According to DFT-PBE, Sb<sub>4</sub>O<sub>4</sub>SeTe (C2/m) has a volume of 19 Å^3/atom.
At the DFT-PBE level, Tl (P63/mmc) shows a second-order elastic constant C<sub>33</sub> of 48.75 GPa, a second-order elastic constant C<sub>44</sub> of 8.03 GPa, an isotropically averaged Drude plasma energy of 7.211 eV, a bare in-plane plasma frequency ω<sub>p</sub>,ab of 6.687 eV, a bare c-axis plasma frequency ω<sub>p</sub>,c of 8.159 eV and a (ρλ)_avg over directions of 11.62 10⁻¹⁶ Ω m². Measurements on Tl (P63/mmc) find a C33 of 52.91 GPa (alpha, hcp, single crystal, 295 K, adiabatic) and a C44 of 7.26 GPa (single crystal, 300 K, ultrasonic pulse-echo).
According to DFT-PBEsol, silicon dioxide (Fddd) (biaxial ε<sub>∥</sub> = -0.5%, (001) plane) has a maximum first-shell Si–neighbour separation r<sub>max</sub> of 1.626 Å and an out-of-plane strain normal to (001) of 0.583 %.
At the DFT-r2SCAN level, rocksalt cadmium telluride (+1% (001) biaxial strain, out-of-plane dimension fixed) shows an average Fermi velocity of 4.458 10⁵ m/s, a strain energy per atom of 2.070 meV per atom and a mean biaxial stress (tension positive) of 1.179 GPa.
At the DFT-PBEsol level, Mg<sub>2</sub>ScNbO<sub>6</sub> (P4/mmm) shows a volume of 12 Å^3/atom.
According to HSE06@PBE, Pb3S2Se (I4/mmm) (+1% uniaxial strain along [001]) has a computed minimum direct band gap of 0.749 eV.
According to DFT-PBE, Na<sub>6</sub>Cl<sub>5</sub>I (Cmmm) (remark: doubtful: it includes the strain energy of another functional's geometry) has a formation energy per atom of -1.7 eV per atom.
According to revTPSS, LaAlSc<sub>2</sub>O<sub>6</sub> (P3m1) has a computed energy band gap of 3.1 eV.
According to PET-MAD-S 1.6 (machine-learned potential), HfW<sub>3</sub>Ge<sub>2</sub>Si<sub>6</sub> (Cm) has a volume of 14 Å^3/atom.
At the DFT-PBEsol level, Pd2GeSi (C222) shows a formation energy per atom of -0.3 eV per atom.
At the PBE+U level, Cs<sub>2</sub>In<sub>2</sub>Cr<sub>2</sub>O<sub>7</sub> (P-31m) shows a formation energy per atom of -2.0 eV per atom.
According to WC, a sheet of SnSeTe (on the lattice of WSeTe) has a work function of 5.1 eV.